Calculated properties

r2SCAN+U run on 3R-silver chromium dioxide finished: calculated bandgap energy = 2.05 eV [observed: band gap 1.68 eV]
HSE06 run on SbAsI4Br2 (space group P1, triclinic) finished: calculated bandgap energy = 2.83 eV
r2SCAN run on GaAlAs2 (space group P-4m2, tetragonal) finished: calculated bandgap energy = 1.64 eV
r2SCAN run on Li2HgSn (space group F-43m, cubic) finished: calculated bandgap energy = 0.00 eV
HSE06 run on Tl2DyCuSe3 (space group R3m) (remark: 4f levels left out) finished: calculated bandgap energy = 0.94 eV
r2SCAN+rVV10 run on TlGa2S2 (space group P-6m2) finished: calculated bandgap energy = 0.00 eV
HSE06 run on Sc(CN2)F (space group C2/m, monoclinic) finished: calculated bandgap energy = 4.92 eV
HSE06 run on Cs2Al[B(OH)4](OH)4 (space group P4_2/n, tetragonal) finished: calculated bandgap energy = 6.48 eV
HSE06 run on Li2BiSbS4 (space group C2, monoclinic) finished: calculated bandgap energy = 0.89 eV
DD-r2SCANH with spin-orbit coupling run on Sr2GaNbO6 (space group R-3, rhombohedral) finished: calculated bandgap energy = 5.90 eV [observed: Sr2GaNbO6 (I4/m): band gap 3.8 eV (powder, diffuse reflectance)]
r2SCAN run on Hg2Cd(TeO3)2 (space group R3, rhombohedral) finished: calculated bandgap energy = 1.82 eV
an optimally tuned hybrid with spin-orbit coupling run on HgWO4 (space group P2/c) finished: calculated bandgap energy = 3.55 eV